Cu2In4SbPSe4 (space group C222, no. 21), on the lattice of Cu2In4SbPTe4; r2SCAN (remark: without LO-TO splitting); highest-frequency Γ mode without LO–TO splitting 255 cm-1
KBa2PO (space group P4/mmm, no. 123); mBJ; electron effective mass m* 0.34 m0
SrZnAs (space group C2/m, no. 12); r2SCAN; lowest Γ-point phonon frequency excluding acoustic modes (imaginary reported as negative) 89.78 cm-1
CsRbPtH2 (space group R3m, no. 160); HSE06; computed energy band gap 3.22 eV
CrAu5 (space group Cmmm, no. 65), -2.25% biaxial strain in the (001) plane; PBEsol; near-Fermi-level density of states (DOS, window half-width ≈ 0.4 eV) 0.426 states/eV per atom; maximum phonon frequency at Γ (simulation cell) 199.3 cm-1; maximum site-projected spin moment 3.635 μ_B; strain-induced change in total energy 6.490 meV per atom; average in-plane normal stress (+ tensile, − compressive) -2.965 GPa
Ta2Mn3Be (space group R-3m, no. 166); HSE06; compression modulus 259 GPa
Hf8Ga2SiGe (space group P422, no. 89); r2SCAN; mass per unit volume 12.00 g cm⁻³; average nearest-neighbor distance 2.746 Å; lattice parameter a 6.636 Å; unit-cell parameter c 5.241 Å; average distance between Si and its 10 nearest neighbours 2.772 Å; average distance between Ge and its 10 nearest neighbours 2.807 Å
Rh4Pt (space group I4/m, no. 87); r2SCAN (remark: without LO-TO splitting); highest-frequency Γ mode without LO–TO splitting 208 cm-1
CdHg3SeTe3 (space group R3m, no. 160); PBEsol; lowest Γ-point phonon frequency excluding acoustic modes (imaginary reported as negative) 15.29 cm-1; lattice thermal conductivity (κ_xx + κ_yy + κ_zz)/3 at room temperature 0.715 W/m-K; basal-plane (⊥ c) lattice thermal conductivity at room temperature 0.681 W/m-K; lattice thermal conductivity parallel to c (300 K) 0.782 W/m-K; average lattice thermal conductivity of the isotopically pure crystal at room temperature 0.716 W/m-K
NaAlSnTeSe3 (space group P1, no. 1); LDA; average volume per atom 29.1 A^3/atom
BaPdSnSi2 (space group I4mm, no. 107); mBEEF; formation energy from the elements -0.48 eV per atom
Sc3SnO (space group Pm-3m, no. 221); PBEsol; Drude plasma energy ħω_p averaged over directions 4.067 eV; ⟨ρλ⟩ (orientational average) 9.983 10⁻¹⁶ Ω m²; ν_H 0.343; v_L (polycrystal) 5.514 km s⁻¹; speed of sound (shear waves, polycrystal) 2.694 km s⁻¹; Debye temperature Θ_D from the average sound velocity 350.7 K
TaMoGe2Si2 (space group C2/m, no. 12); optB88-vdW; near-Fermi-level density of states (DOS, window half-width ≈ 0.2 eV) 0.294 states/eV per atom
Ni5InTe (space group P4/mmm, no. 123); OFR2; near-Fermi-level density of states (DOS, window half-width ≈ 0.2 eV) 0.589 states/eV per atom
ilmenite-type ZnTiO3 (space group R-3); PBEsol; lowest Γ-point phonon frequency excluding acoustic modes (imaginary reported as negative) 135.2 cm-1; lattice thermal conductivity (κ_xx + κ_yy + κ_zz)/3 at room temperature 5.843 W/m-K; basal-plane (⊥ c) lattice thermal conductivity at room temperature 6.205 W/m-K; lattice thermal conductivity parallel to c (300 K) 5.120 W/m-K; average lattice thermal conductivity of the isotopically pure crystal at room temperature 5.890 W/m-K
K2NaLiZn2O4 (space group Cm, no. 8); PBEsol+D3(BJ) (remark: doubtful: it includes the strain energy of another functional's geometry); formation energy from the elements -1.49 eV per atom
ordered GaP0.5As0.5 (space group P3m1, no. 156), +1% biaxial strain in the (0001) plane; vdW-DF2; computed energy band gap 0.00 eV; vs expt.: unstrained GaP0.5As0.5 (alloy, F-43m): band gap = 2.05 eV
Ba2RuAlO6 (space group Fm-3m, no. 225); HSE12 (remark: not the ground state); average volume per atom 12.1 A^3/atom
Mg3ZnS3Te (space group R3m, no. 160); PBEsol+U; electron effective mass m* 0.26 m0
ordered Sn0.125Si0.875 (space group P-4m2, no. 115), +1% biaxial strain in the (001) plane; TPSS; strain-induced change in total energy 1.943 meV per atom; average in-plane normal stress (+ tensile, − compressive) 1.459 GPa
Ga2AlPSb2 (space group P3m1), +1% biaxial strain in the (10-10) plane; HSE06; average volume per atom 26.5 A^3/atom
WZnAl2 (space group I-4m2); PBEsol+SOC; computed energy band gap 0.00 eV
Ge3O4 (space group P2_1/c, no. 14), -0.75% uniaxial strain along [001]; r2SCAN+rVV10; lattice parameter a 7.519 Å; unit cell dimension b 4.509 Å; unit-cell parameter c 5.268 Å; mass per unit volume 5.257 g cm⁻³; average nearest-neighbor distance 1.883 Å; d_min(Ge–first shell) 1.877 Å
FeAl (space group Pm-3m, no. 221); r2SCAN; average volume per atom 11.6 A^3/atom; vs expt.: volume = 12.32 Å³/atom (diffraction)